Q: What does DFT-PBEsol give for Sc₂TiZnN (P4/mmm) (uniaxial [001] strain of -4.5%, laterally clamped)?
A: The density of states N(E) averaged over approximately E_F ± 0.2 eV is 0.612 states/eV per atom, the strain energy is 33.97 meV per atom and the uniaxial stress σ (positive in tension) is -16.19 GPa.

Q: What does DFT (LDA) give for UCoAs₂ (P4/nmm) (remark: doubtful)?
A: The density of states N(E) averaged over approximately E_F ± 0.2 eV is 1.673 states/eV per atom, the spin polarization near the Fermi level is 60.48 % and the max. atomic spin moment m_s is 0.878 Bohr magnetons.

Task: estimate the DFT-PBEsol result for Mn₃Ge (Pm3̄m) (under uniaxial strain of -1.5% in the [001] direction).
Answer: density of states N(E) averaged over approximately E_F ± 0.2 eV 1.118 states/eV per atom, mean magnitude of the group velocity on the Fermi surface 1.884 10⁵ m/s, spin polarization near the Fermi level 61.01 %, max. atomic spin moment m_s 1.677 Bohr magnetons, MAE per atom (> 0 for easy axis) 0.035 meV per atom and MCA energy density (+ easy axis, − easy plane) 0.478 MJ/m³
Experiment gives Mn3Ge (P63/mmc) an ordered moment of 2.2 μB (for Mn, give or take 0.1, at 10 K, by polarised neutron diffraction, on a single crystal). Experiment gives unstrained Mn3Ge (D0_22, I4/mmm) a magnetic anisotropy constant of 0.91 MJ/m³ (298 K).

Task: estimate the r2SCAN-L result for Pt₅InGe (P4/mmm).
Answer: density of states N(E) averaged over approximately E_F ± 0.2 eV 0.451 states/eV per atom

Task: estimate the HISS result for BaEuIrZn₆ (P3m1).
Answer: density of states N(E) averaged over approximately E_F ± 0.2 eV 0.396 states/eV per atom, spin polarization near the Fermi level 4.68 % and max. atomic spin moment m_s 7.012 Bohr magnetons

Task: estimate the optB88-vdW result for MoCu₅ (P6̄2m).
Answer: density of states N(E) averaged over approximately E_F ± 0.2 eV 0.537 states/eV per atom

Q: What does DFT-PBEsol give for CoNi2 (C2/m) (-3% uniaxial strain along [010])?
A: The density of states N(E) averaged over approximately E_F ± 0.2 eV is 1.066 states/eV per atom, the spin polarization near the Fermi level is -71.10 %, the max. atomic spin moment m_s is 1.653 Bohr magnetons, the strain energy is 5.792 meV per atom and the uniaxial stress σ (positive in tension) is -5.692 GPa.

Task: estimate the r2SCAN+rVV10 result for AgCo₂AlTe₄ (I4̄2m) (remark: not the ground state; doubtful).
Answer: density of states N(E) averaged over approximately E_F ± 0.2 eV 0.809 states/eV per atom

Q: What does TASK give for TiNb₄ (C2/m) (under uniaxial strain of +0.8% in the [100] direction)?
A: The density of states N(E) averaged over approximately E_F ± 0.2 eV is 1.211 states/eV per atom.

Task: estimate the vdW-DF3-opt1 result for Zr₂WAl₂ (P4/mbm) (constrained to the Zr₂WSi₂ lattice).
Answer: density of states N(E) averaged over approximately E_F ± 0.2 eV 0.699 states/eV per atom

Q: What does SCAN give for IrGe (Pnma)?
A: The density of states N(E) averaged over approximately E_F ± 0.2 eV is 0.522 states/eV per atom.

Q: What does DFT-PBEsol give for NbWCN (Pm) ((001) in-plane biaxial strain of -1%)?
A: The density of states N(E) averaged over approximately E_F ± 0.2 eV is 0.290 states/eV per atom.

Q: What does DFT-HSE06 give for Ni₂CuIn₄ (R3̄m) (constrained to the Ni₂AuIn₄ lattice)?
A: The density of states N(E) averaged over approximately E_F ± 0.2 eV is 0.377 states/eV per atom.

Task: estimate the DFT-PBEsol result for Cu₂Pd₅ (C2/m).
Answer: density of states N(E) averaged over approximately E_F ± 0.2 eV 1.234 states/eV per atom

Task: estimate the DFT-r2SCAN result for Y₄CdAuZn₂ (Pmm2) ((100) in-plane biaxial strain of +2.25%).
Answer: density of states N(E) averaged over approximately E_F ± 0.2 eV 0.744 states/eV per atom, strain energy 6.772 meV per atom and average in-plane stress (σ_xx + σ_yy)/2 (tensile > 0) 2.132 GPa

Task: estimate the DFT-HSE06 result for B1 plutonium antimonide (+2.25% biaxial strain parallel to (001), zero out-of-plane strain).
Answer: density of states N(E) averaged over approximately E_F ± 0.2 eV 0.162 states/eV per atom, spin polarization near the Fermi level 60.62 % and max. atomic spin moment m_s 4.835 Bohr magnetons
Measurements on unstrained PuSb (Fm-3m) find an ordered moment of 0.75 μB (single crystal, for Pu, neutron diffraction).